{"compound": "1T-HfSe2", "space_group": "P-3m1", "method": "optB88-vdW", "volume per atom [Å³ per atom]": 25.6}
{"compound": "MgZnO2", "space_group": "P-4m2", "system": "+1% (001) biaxial strain, out-of-plane dimension fixed", "measured": "Mg0.5Zn0.5O (alloy): band gap 4.5 eV (film)", "method": "LDA", "calculated band gap E_g [eV]": 2.06}
{"compound": "ScTlS2", "space_group": "P6_3/mmc", "method": "PBEsol", "remark": "without LO-TO splitting", "top zone-centre optical mode [1/cm]": 360}
{"compound": "InAlAsP", "space_group": "Pm", "method": "PBE", "heat of formation [eV atom⁻¹]": -0.38}
{"compound": "NbTa3", "space_group": "Cmmm", "system": "at the lattice parameters of NbW3", "method": "PBEsol", "DOS near E_F (about ±0.2 eV) [states/eV per atom]": 1.262, "mean magnitude of the group velocity on the Fermi surface [10⁵ m/s]": 4.998}
{"compound": "CuAu-ordered GaAlN2", "system": "ε_biax = -1% in the (001) plane", "method": "PBE", "volume per atom [Å³ per atom]": 11.1}
{"compound": "BaPbZr2O6", "space_group": "Pmm2", "method": "PBEsol", "remark": "without LO-TO splitting", "top zone-centre optical mode [1/cm]": 709}
{"compound": "Cu3Au-type PdCu3", "system": "ε_biax = -3% in the (001) plane", "method": "PBEsol", "density ρ [g/cm³]": 10.32, "mean distance to the closest neighbouring atom [Å]": 2.508, "shortest Pd–X distance (X in the first shell) [Å]": 2.508, "maximum first-shell Pd–neighbour separation r_max [Å]": 2.599, "(001) out-of-plane strain [%]": 3.940}
{"compound": "HfGeO4", "space_group": "P-42_1m", "method": "MACE-MPA-0 (machine-learned potential)", "Hill shear modulus [GPa]": 99.79, "VRH Young's modulus [GPa]": 254.1, "elastic stiffness coefficient c11 [GPa]": 239.8, "elastic stiffness coefficient c12 [GPa]": 153.2, "elastic stiffness coefficient c13 [GPa]": 129.7, "elastic stiffness coefficient c33 [GPa]": 408.2}
{"compound": "WMoSe4", "system": "sheet", "method": "r2SCAN", "IP [eV]": 5.45}
{"compound": "TiSiO4", "space_group": "Cmmm", "method": "SevenNet-l3i5 (machine-learned potential)", "lowest ω_opt(Γ) (< 0 if imaginary) [1/cm]": 143.5}
{"compound": "TaNb3P4", "space_group": "Pmmm", "method": "PBEsol", "density ρ [g/cm³]": 7.657, "mean distance to the closest neighbouring atom [Å]": 2.493, "cell parameter a [Å]": 3.533, "lattice parameter b [Å]": 5.029, "unit cell dimension c [Å]": 7.122, "average of the 6 shortest interatomic distances from the P site [Å]": 2.511}
{"compound": "IrCu2Al6", "space_group": "P2/m", "system": "P = 16 GPa", "method": "r2SCAN+rVV10", "DOS near E_F (about ±0.2 eV) [states/eV per atom]": 0.279}
{"compound": "RhNiAl2", "space_group": "P4/mmm", "system": "-3.6% (001) biaxial strain, out-of-plane dimension fixed", "method": "PBE", "calculated band gap E_g [eV]": 0.00}
{"compound": "vacancy-ordered double perovskite Cs2PtI6", "system": "ε_biax = +0.8% in the (111) plane", "measured": "unstrained Cs2PtI6 (Fm-3m): volume 38.59 Å³/atom (diffraction)", "method": "r2SCAN+rVV10", "volume per atom [Å³ per atom]": 41.2}
{"compound": "GeBiSbS4", "space_group": "R3m", "method": "LDA", "heat of formation [eV atom⁻¹]": -0.32}